DFT results

HSE06+D3 run on 1T-platinum(IV) sulfide finished: volume = 18 Å³ per atom [experimental value: volume 18.26 Å³/atom (diffraction)]
DFT (r2SCAN) run on β-PbO2 [P42/mnm], +0.5% biaxial strain in the (110) plane finished: volume = 14 Å³ per atom [experimental value: unstrained PbO2 (P42/mnm): volume 13.88 Å³/atom (diffraction)]
PET-OMat-S (machine-learned potential) run on Ni5PdCo3Fe3 [Pmm2], 4 GPa finished: volume = 11 Å³ per atom
DFT-PBEsol run on GaB2As3 [Imm2] finished: volume = 16 Å³ per atom
DFT (r2SCAN) run on TiCs3F6 [I4/mmm] finished: volume = 22 Å³ per atom
DFT-PBEsol run on AlCu2Pt2Co [Fmm2] finished: volume = 13 Å³ per atom
DFT (r2SCAN) run on WNb11 [Immm], 10 GPa finished: volume = 17 Å³ per atom
HSE06+D3(BJ) run on C10H8N2S [P-1] finished: volume = 10 Å³ per atom [experimental value: volume 10.49 Å³/atom (120 K, diffraction)]
DFT-PBEsol run on FeSi-type chromium monogermanide, +1.5% [111] uniaxial strain finished: volume = 13 Å³ per atom
PET-OMat-S+D3(BJ) (machine-learned potential) run on Mn2Cd2SSe3 [P1], +1.2% [001] uniaxial strain finished: volume = 26 Å³ per atom
DFT (r2SCAN) run on CuGe2As3 [Cc] finished: volume = 22 Å³ per atom
DFT-PBEsol run on Hf5ZrS3 [R3] finished: volume = 19 Å³ per atom